Calculated properties

MnNiS2O8 in P-3m1 by MS2 => computed band gap 2.54 eV
TaW2ReS8 (tantalum tungsten rhenium sulfide) in #8, ε_[001] = -1%, uniaxial by rev-vdW-DF2 => volume 17.8 Å³ per atom
Li-Nb-Co-Al compound LiNbCoAl in #215 by MS0 => density of states within about 0.4 eV of the Fermi level 0.513 states/eV per atom
Hf3MoN3 in R3m, at 1.5 GPa by r2SCAN meta-GGA => change in volume -0.668 %
cuprite red copper oxide by BEEF-vdW => mean electron effective mass 0.88 electron masses [lab value: electron mass 1 m_e (cuprite, single crystal, 1.2 K, magneto-absorption up to 32 T with exciton level fit)]
Ti2Cr in I4/mmm, +3% biaxial strain in the (001) plane, other dimensions held by DFT (PBEsol) => density of states within about 0.2 eV of the Fermi level 1.825 states/eV per atom, mean Fermi velocity 2.308 10⁵ m/s, energy relative to the unstrained cell 26.81 meV/atom, mean in-plane stress, positive in tension 9.143 GPa
Cu2InNiF8 (copper indium nickel fluoride) in #65 by HSE06 hybrid DFT (remark: doubtful: the cells may be in different spin or electronic states, so their differences needn't come from the stated change) => net magnetic moment 0.25 μB per atom
CdRuNi2C (cadmium ruthenium nickel carbide) in #123, ε_[100] = +1.5%, uniaxial by MACE-MPA-0 (machine-learned potential) => energy relative to the unstrained cell 1.360 meV/atom, uniaxial stress, positive in tension 2.355 GPa
NiZn2O4 (nickel zinc oxide) in #74, biaxial ε∥ = -2.25%, (010) plane by r2SCAN meta-GGA (remark: doubtful: the average over energy may be far from the value at the Fermi level itself, and can even change the other way) => density of states within about 0.4 eV of the Fermi level 0.337 states/eV per atom
Nb-V-Ir compound NbVIr10 in #12, at the lattice parameters of ZrNbIr10 by vdW-DF-cx => density of states within about 0.4 eV of the Fermi level 0.771 states/eV per atom
Nb-W-Mo compound NbW2Mo4 in #12, ε_[001] = -0.8%, uniaxial by r2SCAN meta-GGA => longest distance from Mo to its first shell of neighbours 2.805 Å, mean transverse strain 0.254 %
Ni2Cu5 in C2/c by vdW-DF2 => density of states within about 0.4 eV of the Fermi level 0.674 states/eV per atom
AgTlBr2Cl2 in Cm by PET-OMat-S+D3(BJ) (machine-learned potential) => lowest optical phonon at the zone centre (negative if imaginary) 31.05 cm⁻¹
Ni-In-Sn compound Ni9InSn2 in #123 by MS-PBEl (remark: doubtful) => formation energy -0.15 eV per atom
LuS2 (lutetium sulfide) in #14 by r2SCAN meta-GGA => computed smallest direct gap 1.723 eV
MgHgZn2Te4 (magnesium mercury zinc telluride) in #5 by r2SCAN-L (remark: doubtful: it includes the strain energy of another functional's geometry) => energy relative to the I-42m order -6.559 meV/atom
BaFe4O7 (barium iron oxide) in #176, ε_[1-100] = +2.25%, uniaxial by HSE06 hybrid DFT (remark: not the ground state) => largest spin moment on one atom 4.205 μB, energy relative to the unstrained cell 2.959 meV/atom, uniaxial stress, positive in tension 3.092 GPa
Y4STe5 in C2/m by MACE-MPA-0 (machine-learned potential) (remark: without LO-TO splitting) => highest zone-center phonon frequency 195 cm⁻¹
Zr-Mn-Ni compound Zr8MnNi in #12 by r2SCAN meta-GGA => density of states within about 0.2 eV of the Fermi level 1.099 states/eV per atom
CaGeS2 in Fd-3m by vdW-DF3-opt2 (remark: without LO-TO splitting) => highest zone-center phonon frequency 259 cm⁻¹
V-Cr-Pt compound VCrPt6 in #123 by PBEsol+DMFT => largest lasting moment of a d shell in the paramagnet 3.907 μB, largest instantaneous moment of a d shell 4.065 μB
HfFe2 in Fd-3m by WC => density of states within about 0.2 eV of the Fermi level 0.858 states/eV per atom, spin polarisation near the Fermi level -3.36 %, largest spin moment on one atom 1.703 μB
Ba2PbS3 (barium lead sulfide) in #164, at the lattice parameters of Ba2CaS3 by r2SCAN meta-GGA => computed band gap 2.49 eV
Ti-Pt-Al compound TiPt2Al4 in #166, biaxial ε∥ = -0.75%, (11-20) plane by r2SCAN meta-GGA => density of states within about 0.2 eV of the Fermi level 0.470 states/eV per atom, spin polarisation near the Fermi level 61.12 %, largest spin moment on one atom 0.724 μB, energy relative to the unstrained cell 0.853 meV/atom, mean in-plane stress, positive in tension -1.652 GPa
Gd-Ni-In compound GdNi4In in #216 by DFT (PBEsol) => net magnetic moment 1.16 μB per atom [lab value: saturation moment per atom 1.15 μB (powder, 2 K, SQUID magnetometry)]
CHF3 in #173, under 3 GPa pressure by DFT-LDA => mean electron effective mass 3.60 electron masses
Ti-W-Cu compound Ti4WCu3 in #123, biaxial ε∥ = -4.5%, (100) plane by r2SCAN meta-GGA => net magnetic moment 0.29 μB per atom
V-Rh-In compound V2Rh2In in #139 by MACE-MPA-0 (machine-learned potential) => formation energy -0.38 eV per atom
Al3As2Ga3Sb4 in #156 by PET-OMAD-S (machine-learned potential) => shear modulus (Hill average) 28.94 GPa, Young's modulus (Hill average) 73.54 GPa, elastic constant C11 92.64 GPa, elastic constant C12 37.17 GPa, elastic constant C13 26.89 GPa, elastic constant C33 114.7 GPa
V-Co compound V3Co in #223, +3% uniaxial deformation along [110], cell otherwise fixed by r2SCAN meta-GGA (remark: doubtful: the average over energy may be far from the value at the Fermi level itself, and can even change the other way) => density of states within about 0.2 eV of the Fermi level 0.678 states/eV per atom
Co-Pt-Ni compound Co2Pt2Ni3 in #160 by GAM => net magnetic moment 0.91 μB per atom
LaNb2Si2C in P4/mmm by DFT (PBEsol) => computed band gap 0.00 eV